Compound	Symmetry	System	Theory	Remark	Result	experiment
Zr-V-Ta compound Zr<sub>2</sub>VTa	R-3m, No. 166	-	r²SCAN	not the ground state	cell volume per atom 19.7 Å3/atom	-
SrZrO<sub>2</sub>Te	P4mm, No. 99	-	LDA	-	cell volume per atom 20.3 Å3/atom	-
TiVSi<sub>2</sub>C<sub>4</sub>	Pm, No. 6	-	LDA	-	cell volume per atom 11.0 Å3/atom	-
BiSbV<sub>2</sub>O<sub>8</sub>	P2, No. 3	-	r2SCAN+D3(BJ)-ATM	doubtful	directional harmonic mean hole mass ⟨1/m<sub>h</sub>*⟩⁻¹ 1.278 m_e	-
copper germanide (Cu<sub>3</sub>Ge)	Pm-3m, No. 221	-	vdW-DF3-opt2	-	D(E) averaged from about 0.2 eV below to about 0.2 eV above E<sub>F</sub> 0.319 states/eV per atom; Fermi velocity averaged over the Fermi surface 9.724 10⁵ m/s	-
Ba2Cu	I4/mmm	-	HISS	-	D(E) averaged from about 0.2 eV below to about 0.2 eV above E<sub>F</sub> 0.870 states/eV per atom; Fermi velocity averaged over the Fermi surface 4.317 10⁵ m/s	-
Sc<sub>2</sub>CuAgSn<sub>2</sub>S<sub>6</sub>	Cm, No. 8	-1% uniaxial strain parallel to [100]	GGA-PBEsol	doubtful	one-third of the trace of the high-frequency dielectric tensor 12.57; directionally averaged long-wavelength refractive index 3.545	-
indium gallium arsenide (InGa<sub>3</sub>As<sub>4</sub>)	Pm, No. 6	-	r²SCAN	-	ΔH<sub>f</sub> -0.41 eV/atom	-
Y-Pt-Ni compound YPtNi	Imma, No. 74	-	LDA (VWN)	doubtful: the average over energy may be far from the value at the Fermi level itself, and can even change the other way	D(E) averaged from about 0.2 eV below to about 0.2 eV above E<sub>F</sub> 0.554 states/eV per atom	-
Pd-Ni-Ga compound PdNi<sub>2</sub>Ga	P4/mmm, No. 123	biaxially strained by -0.8% in the (110) plane	r²SCAN	-	ε<sub>zz</sub> (z normal to the (110) plane) 0.683 %	-
ZrTiS<sub>3</sub>Se	Cm, No. 8	-	r2SCAN+D3(BJ)	-	calculated bandgap 0.25 eV	-
AuSn	P21/m	-	r²SCAN	-	ΔH<sub>f</sub> -0.10 eV/atom	AuSn (P63/mmc): formation enthalpy = -30.5 kJ/mol (at 273 K, by metal solution calorimetry)
CdGaPSe	R3m, No. 160	-	GGA-PBEsol	-	ΔH<sub>f</sub> -0.41 eV/atom	-
Sr-Pt-Al compound Sr<sub>2</sub>PtAl	R3m, No. 160	-	optB88-vdW	-	elastic stiffness coefficient c<sub>13</sub> 16.38 GPa; elastic stiffness coefficient c<sub>33</sub> 31.62 GPa; elastic stiffness coefficient c<sub>44</sub> 6.43 GPa; Poisson's ratio (Voigt–Reuss–Hill average) 0.375; v<sub>L</sub> (polycrystal) 2.808 km/s; speed of sound (shear waves, polycrystal) 1.257 km/s	-
Hf<sub>2</sub>TiGeC<sub>4</sub>	P3m1, No. 156	-	MACE-MPA-0+D3(BJ) (machine-learned potential)	doubtful: it relaxed to a cell whose proportions differ from the given one's by over 8%	elastic stiffness coefficient c<sub>44</sub> 47.31 GPa; Poisson's ratio (Voigt–Reuss–Hill average) 0.373; v<sub>L</sub> (polycrystal) 4.733 km/s; speed of sound (shear waves, polycrystal) 2.129 km/s; Debye temperature from elastic wave velocities 298.9 K	-
Ir-Au compound Ir<sub>3</sub>Au	R-3m, No. 166	-	GGA-PBEsol	-	D(E) averaged from about 0.2 eV below to about 0.2 eV above E<sub>F</sub> 0.906 states/eV per atom; Fermi velocity averaged over the Fermi surface 5.295 10⁵ m/s	-